[r2SCAN+D3(BJ)-ATM] wurtzite beryllia: lowest optical phonon at the zone centre (negative if imaginary) = 340.4 cm⁻¹, mean electronic relative permittivity = 2.946, long-wavelength refractive index (mean over directions) = 1.716, birefringence (extraordinary less ordinary index) = 0.016 [measured: electronic permittivity = 3 (alpha, 300 K, approximate), refractive index = 1.719 (hexagonal, 293 K), size of the birefringence = 0.015 (bromellite, at 589 nm)]
[PET-OMat-S (machine-learned potential)] CdHg2Se2Te (Imm2, #44): lowest optical phonon at the zone centre (negative if imaginary) = 21.65 cm⁻¹
[r2SCAN+D3(BJ)] ZrVS4 (Cm, #8), using the ZrMoS4 cell parameters: lowest optical phonon at the zone centre (negative if imaginary) = 95.48 cm⁻¹
[EAM (force field)] ordered Ta5Mo0.5W0.5 (C2/m, #12): lowest optical phonon at the zone centre (negative if imaginary) = 71.98 cm⁻¹
[rVV10] α-molybdenum(IV) telluride: lowest optical phonon at the zone centre (negative if imaginary) = 22.93 cm⁻¹, mean lattice thermal conductivity at 300 K = 14.50 W/(m K), lattice thermal conductivity across the c axis at 300 K = 20.47 W/(m K), mean lattice thermal conductivity at 300 K with a single isotope of each element = 15.39 W/(m K) [measured: thermal conductivity = 2.5 W/(m K) (single crystal, along c, 300 K, TDTR), thermal conductivity = 19 W/(m K) (single crystal, in the basal plane, 300 K, beam-offset TDTR)]
[r²SCAN] Au6LiAg (Cmmm, #65), +0.75% uniaxial strain parallel to [010]: lowest optical phonon at the zone centre (negative if imaginary) = 49.59 cm⁻¹
[EAM (force field)] Ti2W (I4/mmm, #139), biaxially strained by -3% in the (001) plane (remark: doubtful: it relaxed to a cell whose proportions differ from the given one's by over 8%): lowest optical phonon at the zone centre (negative if imaginary) = 157.3 cm⁻¹
[r2SCAN+D3(BJ)] YZnNS (R-3m, #166): lowest optical phonon at the zone centre (negative if imaginary) = 55.38 cm⁻¹